When trigonal Zn$_5$MnO$_6$ (space group P3m1, #156) (uniaxial [11$\bar{2}$0] strain of +1.5%) is calculated with rigid-ion Morse (force field), the volume per atom is 12.0 Å³/atom. When rhombohedral ordered PbS$_{0.5}$Te$_{0.5}$ (space group R$\bar{3}$m, #166) is calculated with PET-OMAD-S (machine-learned potential), the Hill-averaged shear modulus G$_H$ is 23.23 GPa, the isotropic Young's modulus in the Voigt–Reuss–Hill (VRH) scheme is 60.01 GPa, the C11 is 76.99 GPa, the C12 is 26.02 GPa, the C13 is 40.54 GPa and the C33 is 63.78 GPa. When rhombohedral PbAgAu$_4$La$_2$ (space group R$\bar{3}$m, #166) is calculated with RPBE+D3, the electronic DOS in a window of about ±0.2 eV centered on the Fermi energy is 0.394 states/eV per atom. When trigonal AlB$_2$N$_2$P (space group P3m1, #156) is calculated with PET-OMAD-S (machine-learned potential), the lowest Γ-point phonon frequency excluding acoustic modes (imaginary reported as negative) is 204.1 cm^-1. Experimentally, HfSe2 (P-3m1) has a band gap of 1.13 eV (n-type). When CdI2-type hafnium(IV) selenide (uniaxial [11$\bar{2}$0] strain of +0.8%) is calculated with DFT-LDA (remark: doubtful: the gap is so narrow that the bands may be crossed or inverted), the calculated band-gap energy is 0.04 eV. When hexagonal Co$_3$Ti$_3$Ge$_2$Si (space group P$\bar{6}$, #174) (ε$_{biax}$ = +1.5% in the (10$\bar{1}$0) plane, all other strains zero) is calculated with WC, the calculated band-gap energy is 0.00 eV. In experiments on SiO2 (P42/mnm), the volume is 7.76 Å³/atom (diffraction). When rutile-type silicon(IV) oxide is calculated with r2SCAN+D3(BJ)-ATM, the volume per atom is 7.8 Å³/atom. When Ti2ZrMoSi4 (space group Pmm2) is calculated with DFT-LDA, the electronic DOS in a window of about ±0.2 eV centered on the Fermi energy is 0.651 states/eV per atom.